Simulation summary

Within r²SCAN+U, CrO2 in I4/m is found to have a density ρ of 3.98 g/cm3, a ΔE vs. competing phases of 93 meV per atom and a DOS at E_F of 0.29 per eV per atom. Measurements on CrO2 (P42/mnm) find a density of 4.9 g/cm³.
orthorhombic tellurium trioxide in Cmcm, orthorhombic was studied in r²SCAN+rVV10, where its shear modulus equals 45 GPa and its E equals 111 GPa.
Within r2SCAN, monoclinic Au3Pt5Ca4 in P2/m, monoclinic is found to have a mean atomic volume of 19.5 Å3/atom.
Within r²SCAN+rVV10, tetragonal AgCsI3 in I4/mmm, tetragonal is found to have a net magnetization of 0.00 μ_B/atom.
orthorhombic CrTl2Br4 in Cmce, orthorhombic was studied in r²SCAN+U, where its max. atomic moment equals 3.60 μ_B, its volume magnetization μ_0M equals 0.20 T and its energetic preference for ferromagnetism over the lowest-lying alternative ordering equals 1 meV per magnetic atom.
monoclinic Ti2Cu2O5 in C2/m, monoclinic was studied in PBEsol, on the structure from HSE06, where its electronic dielectric constant calculated with PBEsol equals 7.77.
CaBe2Ge2-type Ni2LaAs2 was studied in r2SCAN, where its density ρ equals 7.92 g/cm3, its cohesive energy equals 4.72 eV per atom and its DOS at E_F equals 0.38 per eV per atom.
monoclinic Co3Sc2Si5 in C2/c, monoclinic was studied in r2SCAN, where its density ρ equals 4.99 g/cm3, its ΔE vs. competing phases equals -20 meV per atom, its cohesive energy equals 5.24 eV per atom and its DOS at E_F equals 0.28 per eV per atom.
orthorhombic ReK3N3 in Cmcm, orthorhombic was studied in r2SCAN, where its ΔH_f equals -0.38 eV per atom.
VFe2B2 in Pmm2 was studied in r2SCAN, where its ΔH_f equals -0.47 eV per atom.
Within PBEsol+DMFT at 600 K with a fixed double counting, Mn3Fe8AlS16 in P-4m2 (double counting: fixed, kelvin: 600) is found to have a smaller of the magnetic-ion shares of the valence and conduction band edge states in DMFT, taken as 0 when no gap exists or a wide band sets it of 0.0 %.
Within r²SCAN+rVV10, rock-salt silver(I) chloride is found to have a mean atomic volume of 20.8 Å3/atom. Experimentally, AgCl (Fm-3m) has a volume of 21.33 Å³/atom (diffraction).
orthorhombic Ni4MnTh in Cccm, orthorhombic was studied in r2SCAN, where its max. atomic moment equals 3.49 μ_B, its volume magnetization μ_0M equals 0.63 T, its abs(P(E_F)) equals 36 % and its energetic preference for ferromagnetism over the lowest-lying alternative ordering equals 8 meV per magnetic atom.
Within PBE, β-gallium(II) selenide is found to have a mean atomic volume of 28.7 Å3/atom. In the lab, it shows a volume of 24.24 Å³/atom (diffraction).
Within r²SCAN+U, Co2Mn3O8 in Pmn21 is found to have a density ρ of 5.18 g/cm3 and a ΔE vs. competing phases of -9 meV per atom. Measurements on it find a density of 5.13 g/cm³ (orthorhombic).
orthorhombic InTl2Rb2 in Fmm2, orthorhombic was studied in r²SCAN+rVV10, where its theoretical electronic band gap equals 0.00 eV.
SrCaPt in Pnma was studied in r2SCAN, where its ΔH_f equals -0.78 eV per atom.
orthorhombic Ga2PtYb in Cmcm, orthorhombic was studied in PBE, where its ΔH_f equals -0.81 eV per atom.
rhombohedral PtMgH6 in R-3, rhombohedral was studied in r2SCAN, where its theoretical minimum direct band gap equals 4.23 eV.
Within r2SCAN, hexagonal SnAlSr in P-6m2, hexagonal is found to have a net magnetization of 0.00 μ_B/atom.
Within r2SCAN, rhombohedral Co3YNa2O8 in R-3m, rhombohedral is found to have a mean atomic volume of 11.2 Å3/atom.
trigonal Mo6Os2Cs2O27 in P-3, trigonal was studied in r²SCAN+U, where its net magnetization equals 0.00 μ_B/atom.
Within r2SCAN, rhombohedral PdRh3Si4 in R3, rhombohedral (no spin) is found to have a mean atomic volume of 13.1 Å3/atom.
Within r2SCAN, triclinic Ti3Mn3MgCuO12 in P1, triclinic is found to have a density ρ of 4.74 g/cm3, a ΔE vs. competing phases of 54 meV per atom and a cohesive energy of 5.75 eV per atom.